Simulation summary

At the r²SCAN level, Zr3NiO (space group Cmcm) (+1.5% biaxial strain in the (010) plane) shows a unit-cell parameter a of 3.385 Å, a lattice constant b of 10.81 Å, a c-axis length of 8.918 Å, a density of 7.088 g/cc, an average distance from each atom to its closest neighbor of 2.378 Å and a d_min(O–first shell) of 2.295 Å. At the r²SCAN+rVV10 level, NiTe (space group R-3m) shows a unit-cell parameter a of 3.817 Å, a c-axis length of 19.96 Å, a density of 7.370 g/cc and an average distance from each atom to its closest neighbor of 2.473 Å. When NiTe (NiAs type, P63/mmc) is measured, the density is 8.5 g/cm³ (X-ray density, X-ray powder diffraction). According to r²SCAN, Au3Cu (space group I4/mmm) has a unit-cell parameter a of 4.002 Å, a c-axis length of 8.067 Å, a density of 16.82 g/cc, an average distance from each atom to its closest neighbor of 2.830 Å, a d_min(Au–first shell) of 2.830 Å and a longest center-to-vertex distance in the Au coordination polyhedron of 2.841 Å. At the r²SCAN level, Ti2ZnAl3 (space group Cmmm) shows a unit-cell parameter a of 3.861 Å, a lattice constant b of 12.04 Å, a c-axis length of 3.993 Å, a density of 4.330 g/cc and an average distance from each atom to its closest neighbor of 2.733 Å. At the r²SCAN level, Mg2Ga (space group P63/mmc) shows a unit-cell parameter a of 3.189 Å, a c-axis length of 13.91 Å, a density of 3.207 g/cc and an average distance from each atom to its closest neighbor of 2.862 Å. Experiment gives Mg2Ga (P-62c) a density of 3.25 g/cm³ (single crystal, X-ray density). According to r²SCAN, Mg2InPN4 (space group Pmn21) has a unit-cell parameter a of 6.433 Å, a lattice constant b of 5.662 Å, a c-axis length of 5.231 Å, a density of 4.365 g/cc and an average distance from each atom to its closest neighbor of 1.813 Å. According to r²SCAN, TiCu3 (space group Pmmn) (-1% uniaxial strain along [100]) has a unit-cell parameter a of 4.228 Å, a lattice constant b of 5.406 Å, a c-axis length of 4.388 Å, a density of 7.899 g/cc, an average distance from each atom to its closest neighbor of 2.520 Å and a d_min(Ti–first shell) of 2.560 Å. According to r²SCAN, anhydrite (CaSO4) (space group Cmcm) has a unit-cell parameter a of 7.006 Å, a lattice constant b of 6.204 Å, a c-axis length of 7.011 Å, a density of 2.967 g/cc, an average distance from each atom to its closest neighbor of 1.624 Å and a d_min(S–first shell) of 1.479 Å. Experiment gives it a = 6.995, b = 6.245, c = 6.993 Å (diffraction, on the paper's own axes) and a density of 3 g/cm³ (anhydrite, from specific gravity). According to r²SCAN, SnSiGe2 (space group P3m1) (+1% biaxial strain in the (0001) plane) has a unit-cell parameter a of 4.149 Å, a c-axis length of 6.798 Å, a density of 4.785 g/cc, an average distance from each atom to its closest neighbor of 2.510 Å, a d_min(Si–first shell) of 2.505 Å and a longest center-to-vertex distance in the Si coordination polyhedron of 2.612 Å. According to r²SCAN, Nb2Pd (space group C2/m) has a unit-cell parameter a of 4.293 Å, a lattice constant b of 3.595 Å, a c-axis length of 6.867 Å, a density of 9.639 g/cc, an average distance from each atom to its closest neighbor of 2.782 Å and an average distance d_avg from Pd to the 12 nearest atoms of 2.867 Å. According to r²SCAN, Ti6SeO5 (space group P-62m) (-2% biaxial strain in the (10-10) plane) has a unit-cell parameter a of 5.112 Å, a c-axis length of 5.720 Å, a density of 5.825 g/cc, an average distance from each atom to its closest neighbor of 2.161 Å, a d_min(O–first shell) of 2.118 Å and a longest center-to-vertex distance in the O coordination polyhedron of 2.302 Å. According to r²SCAN, LiCa2PSe (space group P4/mmm) has a unit-cell parameter a of 5.414 Å, a c-axis length of 4.469 Å, a density of 2.498 g/cc, an average distance from each atom to its closest neighbor of 2.679 Å, a d_min(Ca–first shell) of 2.707 Å and a longest center-to-vertex distance in the Ca coordination polyhedron of 2.707 Å. According to r²SCAN, Hg2MgSeTe2 (space group Imm2) (at 3 GPa) has a unit-cell parameter a of 4.479 Å, a lattice constant b of 4.466 Å, a c-axis length of 18.32 Å, a density of 6.882 g/cc, an average distance from each atom to its closest neighbor of 2.672 Å and an average nearest-neighbor distance at the 4-coordinate Mg site of 2.636 Å. At the r²SCAN+D3(BJ) level, TiS3 (space group Cmcm) shows a unit-cell parameter a of 4.974 Å, a lattice constant b of 17.68 Å, a c-axis length of 3.400 Å, a density of 3.201 g/cc, an average distance from each atom to its closest neighbor of 2.243 Å and a d_min(S–first shell) of 2.034 Å. When TiS3 (P21/m) is measured, the density is 3.25 g/cm³ (x-ray). According to r²SCAN, GeSiO4 (space group Cmmm) has a unit-cell parameter a of 6.045 Å, a lattice constant b of 6.111 Å, a c-axis length of 2.770 Å, a density of 5.345 g/cc and an average distance from each atom to its closest neighbor of 1.803 Å. At the r²SCAN level, Co2NiAl3 (space group C2/m) (-1.5% biaxial strain in the (001) plane) shows a unit-cell parameter a of 8.233 Å, a lattice constant b of 3.743 Å, a c-axis length of 4.943 Å, a density of 6.125 g/cc, an average distance from each atom to its closest neighbor of 2.387 Å and a d_min(Co–first shell) of 2.391 Å. According to r²SCAN, MnFeInGa (space group Pmmm) (-3% biaxial strain in the (010) plane) has a unit-cell parameter a of 3.786 Å, a lattice constant b of 3.842 Å, a c-axis length of 4.103 Å, a density of 8.216 g/cc, an average distance from each atom to its closest neighbor of 2.697 Å and a d_min(In–first shell) of 2.697 Å. According to r²SCAN, CsRbHOCl (space group P1) (+0.75% biaxial strain in the (001) plane) has a unit-cell parameter a of 4.521 Å, a lattice constant b of 4.518 Å, a c-axis length of 6.930 Å, a density of 3.248 g/cc, an average distance from each atom to its closest neighbor of 2.117 Å and a d_min(Cl–first shell) of 2.916 Å. At the r²SCAN level, Pb4STe3 (space group R-3m) shows a unit-cell parameter a of 4.521 Å, a c-axis length of 44.23 Å, a density of 7.913 g/cc and an average distance from each atom to its closest neighbor of 3.171 Å. According to r²SCAN, Hf3ZrO8 (space group P2/m) has a unit-cell parameter a of 4.846 Å, a lattice constant b of 3.229 Å, a c-axis length of 9.692 Å, a density of 8.263 g/cc, an average distance from each atom to its closest neighbor of 2.088 Å and an angle between the a and c axes of the conventional cell of 90.07 °. At the HSE06+D3 level, In2TeSe (space group Cm) shows a unit-cell parameter a of 11.64 Å, a lattice constant b of 4.222 Å, a c-axis length of 5.398 Å, a density of 5.757 g/cc, an average distance from each atom to its closest neighbor of 2.724 Å and an angle between the a and c axes of the conventional cell of 108.4 °. According to r²SCAN, GaAl3P2Bi2 (space group R3m) (-1.5% biaxial strain in the (0001) plane) has a unit-cell parameter a of 4.115 Å, a c-axis length of 41.45 Å, a density of 5.166 g/cc, an average distance from each atom to its closest neighbor of 2.481 Å, a d_min(Ga–first shell) of 2.469 Å and a longest center-to-vertex distance in the Ga coordination polyhedron of 2.730 Å. According to r²SCAN, CaAs2 (space group P21/m) has a unit-cell parameter a of 4.427 Å, a lattice constant b of 3.753 Å, a c-axis length of 8.917 Å, a density of 4.552 g/cc, an average distance from each atom to its closest neighbor of 2.689 Å and an average distance d_avg from As to the 12 nearest atoms of 3.267 Å. According to r²SCAN, V5Ru (space group Cmmm) (+0.75% biaxial strain in the (100) plane) has a unit-cell parameter a of 4.190 Å, a lattice constant b of 9.012 Å, a c-axis length of 4.198 Å, a density of 7.453 g/cc, an average distance from each atom to its closest neighbor of 2.563 Å and a d_min(V–first shell) of 2.562 Å. According to HSE, AlSiO3 (space group P-31m) has a unit-cell parameter a of 4.708 Å, a c-axis length of 5.590 Å, a density of 3.190 g/cc, an average distance from each atom to its closest neighbor of 1.706 Å and an average distance between each O atom and its closest neighbour of 1.659 Å. At the r²SCAN level, MgMo2O4 (space group Fd-3m) (at 6 GPa) shows a unit-cell parameter a of 8.448 Å, a density of 6.173 g/cc, an average distance from each atom to its closest neighbor of 1.921 Å, a d_min(Mo–first shell) of 2.101 Å, a longest center-to-vertex distance in the Mo coordination polyhedron of 2.101 Å and a relative volume variation of -2.603 %. At the HSE level, LiOH (space group Ama2) shows a unit-cell parameter a of 5.075 Å, a lattice constant b of 4.287 Å, a c-axis length of 4.266 Å, a density of 1.714 g/cc, an average distance from each atom to its closest neighbor of 1.301 Å and an average distance between each O atom and its closest neighbour of 0.966 Å. As measured, LiOH (P4/nmm) has a density of 1430 kg/m³, or 1.43 g/cm³. At the r²SCAN+D3(BJ) level, monoclinic NO2 (space group P21/c) (at 6 GPa) shows a unit-cell parameter a of 5.475 Å, a c-axis length of 5.975 Å and a density of 2.532 g/cc. When NO2 (solid, Im-3) at ambient pressure is measured, the density is 1.979 g/cm³ (78 K). When NO2 (P21/c) is measured, a = 5.917, b = 4.758 Å (diffraction, on the paper's own axes). At the r²SCAN level, V2Au (space group C2/m) (-0.8% uniaxial strain along [001]) shows a unit-cell parameter a of 9.376 Å, a lattice constant b of 3.185 Å, a c-axis length of 6.146 Å, a density of 11.34 g/cc, an average distance from each atom to its closest neighbor of 2.552 Å and a d_min(Au–first shell) of 2.723 Å. According to HSE, Cd3Zn2Se2Te3 (space group R3m) (-0.75% biaxial strain in the (0001) plane) has a unit-cell parameter a of 4.369 Å, a c-axis length of 54.28 Å, a density of 5.601 g/cc, an average distance from each atom to its closest neighbor of 2.635 Å, a d_min(Se–first shell) of 2.467 Å and a longest center-to-vertex distance in the Se coordination polyhedron of 2.673 Å. At the r²SCAN+D3(BJ) level, WMo3Se8 (space group P-6m2) (-1.5% uniaxial strain along [11-20]) shows a unit-cell parameter a of 3.296 Å, a c-axis length of 26.12 Å, a density of 7.525 g/cc, an average distance from each atom to its closest neighbor of 2.518 Å, a d_min(Mo–first shell) of 2.516 Å and a longest center-to-vertex distance in the Mo coordination polyhedron of 2.529 Å. At the r²SCAN level, SrPtTeO6 (space group P312) shows a unit-cell parameter a of 5.231 Å, a c-axis length of 5.404 Å, a density of 6.564 g/cc, an average distance from each atom to its closest neighbor of 2.017 Å, a d_min(O–first shell) of 1.946 Å and a longest center-to-vertex distance in the O coordination polyhedron of 2.015 Å.